{"formula": "F-43m BAs(110) on F-43m BeS(110)", "xc": "r2SCAN+rVV10", "work of separation (WoS) [J/m^2]": 2.10, "minimum interfacial distance [Å]": 1.98, "interfacial dipole energy [eV]": 0.954}
{"formula": "cubic RhSi(110)/tetragonal SnO2(110) junction, fit 4", "xc": "r2SCAN+rVV10", "remark": "this method failed a lab check: work of separation", "work of separation (WoS) [J/m^2]": 1.73}
{"formula": "intermetallic Nb8AuIn", "sg": "P4mm", "xc": "DFT-r2SCAN", "shear modulus μ [GPa]": 44, "E [GPa]": 121}
{"formula": "intermetallic Pt3InSn", "sg": "R-3m", "case": "(01-18) facet", "xc": "DFT-r2SCAN", "γ_surf [J/m^2]": 1.17}
{"formula": "KBeAs (potassium beryllium arsenide)", "sg": "P63/mmc", "xc": "DFT-HSE06", "calculated smallest valence-to-conduction band separation at the same k-point [eV]": 1.77, "calculated fundamental gap including spin–orbit effects [eV]": 1.62}
{"formula": "C11b TaNi2(001)/B1 MgO(100) interface", "xc": "r2SCAN+rVV10 with HSE06 band edges", "remark": "this method failed a lab check: a barrier's change between two metals on one substrate", "barrier height ΦBn [eV]": 3.20, "barrier height ΦBp [eV]": 3.49}
{"formula": "TiTaC", "sg": "Imma", "xc": "DFT-r2SCAN", "bulk modulus B [GPa]": 196}
{"formula": "cubic ZnTe(111)B/α-Zn2SiO4(21-31) junction", "xc": "r2SCAN+rVV10", "work of separation (WoS) [J/m^2]": 1.07, "minimum interfacial distance [Å]": 1.88, "interfacial dipole energy [eV]": 0.102}
{"formula": "Al5WO9 (aluminum tungsten oxide)", "sg": "P-3", "xc": "DFT-r2SCAN", "calculated VBM–CBM gap [eV]": 0.77}
{"formula": "hexagonal LaZn5(0001)/cubic Ge(100) junction, fit 4", "xc": "r2SCAN+rVV10", "minimum interfacial distance [Å]": 2.38, "interfacial dipole energy [eV]": 0.0699}
{"formula": "film of B1 LiF(100) on orthorhombic CuSbS2(001)", "xc": "r2SCAN+rVV10 with HSE06 band edges", "VBM of the film relative to the substrate [eV]": -4.47, "CBM of the film relative to the substrate [eV]": 5.74}
{"formula": "tetragonal MgF2(100)/hexagonal GaS(0001) junction", "xc": "r2SCAN+rVV10", "work of separation (WoS) [J/m^2]": 0.215, "minimum interfacial distance [Å]": 3.08, "interfacial dipole energy [eV]": 0.111}
{"formula": "Fm-3m NaBr(110) on I-42d CdGeAs2(110), fit 2", "xc": "r2SCAN+rVV10", "work of separation (WoS) [J/m^2]": 0.477, "minimum interfacial distance [Å]": 2.80, "interfacial dipole energy [eV]": -0.965}
{"formula": "Pm-3m TaIr3(100) on Fm-3m BaTe(100)", "xc": "r2SCAN+rVV10 with HSE06 band edges", "remark": "this method failed a lab check: a barrier's change between two metals on one substrate", "barrier height ΦBn [eV]": 0.467, "barrier height ΦBp [eV]": 1.58}
{"formula": "MoTe2/PtSeS bilayer", "xc": "r2SCAN+rVV10 with HSE06 band edges", "remark": "this method failed a lab check: barrier for holes", "VBM of the bottom layer relative to the top layer [eV]": -1.44}
{"formula": "interface of GaSb0.625As0.375 with AlAs on AlAs0.875Sb0.125(001)", "xc": "HSE06 + SOC", "CBM of the second layer relative to the first layer [eV]": -0.106, "VBM of the first layer relative to the second layer [eV]": 1.28, "calculated bandgap of the first layer [eV]": 0.727, "calculated bandgap of the second layer [eV]": 1.90}
{"formula": "film of cubic BP(110) on tetragonal SnO2(100), fit 3", "xc": "r2SCAN+rVV10 with HSE06 band edges", "VBM of the film relative to the substrate [eV]": 2.53, "CBM of the film relative to the substrate [eV]": 1.63}
{"formula": "Pm-3m ZrRu(110) on P42/mnm RuO2(110)", "xc": "r2SCAN+rVV10", "work of separation (WoS) [J/m^2]": 4.41, "minimum interfacial distance [Å]": 1.93, "contact potential difference Φ(film) − Φ(substrate) [eV]": -1.13}
{"formula": "Ti on an InP(110) substrate", "xc": "r2SCAN with HSE06 band edges", "remark": "this method failed a lab check: a barrier's change between two contacts on one III–V crystal; this method failed a lab check: a barrier's change between two nitrides or other such compounds on Si or Ge", "barrier height ΦBn [eV]": 0.278, "barrier height ΦBp [eV]": 1.06, "lab value": "Ti on InP: Schottky barrier for electrons = 0.48 eV (n-type; same value quoted for several metals, Schottky diodes), Schottky barrier for holes = 0.74 eV (p-type)"}
{"formula": "orthorhombic Cu3Sn(001)/trigonal SrZn2P2(10-11) junction", "xc": "r2SCAN+rVV10", "remark": "this method failed a lab check: work of separation", "work of separation (WoS) [J/m^2]": 0.716}
{"formula": "hexagonal NiSb(10-11)/hexagonal LaSeF(10-10) junction", "xc": "r2SCAN+rVV10", "remark": "this method failed a lab check: work of separation", "work of separation (WoS) [J/m^2]": 0.526}
{"formula": "Ta2C (tantalum hemicarbide)", "sg": "Fd-3m", "case": "NSP calculation", "xc": "DFT-r2SCAN", "atomic volume [Å³ per atom]": 13.9, "lab value": "Ta2C (P-3m1): volume = 13.77 Å³/atom (293 K, diffraction)"}
{"formula": "hexagonal Pt2Ge(10-10)/cubic BeS(100) junction", "xc": "r2SCAN+rVV10", "remark": "this method failed a lab check: work of separation", "work of separation (WoS) [J/m^2]": 1.43}
{"formula": "V5B6 (vanadium boride)", "sg": "Cmmm", "case": "(111) facet", "xc": "DFT-r2SCAN", "γ_surf [J/m^2]": 3.34}